Calculated properties

crystal	symmetry	theory	remark	average volume per atom [Å^3/atom]	lab value
CdI2-type hafnium(IV) telluride	-	r2SCAN+D3(BJ)	-	30.7	-
Ba₂SnSiS₆	C2	WC	-	26.0	-
SrPb₃TiVO₈	Amm2	DFT (PBEsol)	-	13.5	-
TaNbSi₂P₂	P4mm	PET-MAD-S 1.6 (machine-learned potential)	-	15.1	-
TaPd₂	Fmmm	DFT (PBEsol)	doubtful: it relaxed to a cell whose proportions differ from the given one's by over 8%	15.5	TaPd2 (Immm): volume = 15.36 Å³/atom (diffraction)
Zn₂SSe	Pmn2₁	DFT-LDA	-	19.9	-
SrSn₂Se₃	Pmc2₁	hybrid DFT (HSE06)	-	28.7	-
CuSn₂	Pnma	DFT (PBEsol)	-	20.9	-
PdZrSb₂	P4/nmm	PET-OMAD-S (machine-learned potential)	-	20.5	-
Y₂ZnAl	Fm3̄m	r2SCAN+D3(BJ)-ATM+SOC	-	22.9	-
hafnium triselenide (HfSe₃)	P2₁/m	HSE06+D3	-	23.7	-
Cu₄CoSn₂S₇	C2	DFT (r2SCAN)	not the ground state	19.6	-
Ti₄W₄Co₄NiPt₃	Immm	DFT (r2SCAN)	-	13.8	-
Sc₃Pt₃CuGe₂	P6̄2m	PET-MAD-S 1.6 (machine-learned potential)	-	16.7	-
U2Pd2In	P4/mbm	DFT (PBEsol)	-	21.0	-
MgAl₂S₂Se₂	P1	DFT (r2SCAN)	-	23.9	-
Sr₂CuO₂ClI	I4mm	DFT (PBEsol)	-	20.0	-
Sc₄ZrRh₅	P4/mmm	DFT (r2SCAN)	-	16.8	-
TaNbMoCr	F4̄3m	DFT (r2SCAN)	-	15.7	-
LaCu₂Si₂	Fmmm	hybrid DFT (HSE06)	-	17.2	-
CaMg₃Zn	P2₁/m	DFT (PBEsol)	-	24.0	-
Ga3AlP2Sb2	Cm	PET-OMAD-S (machine-learned potential)	-	24.3	-
HgZn₂SSe₂	P1	DFT (r2SCAN)	-	23.6	-
potassium tetraiodoaurate(III) (KAuI₄)	P2₁/c	hybrid DFT (HSE06)	-	43.0	volume = 38.89 Å³/atom (diffraction)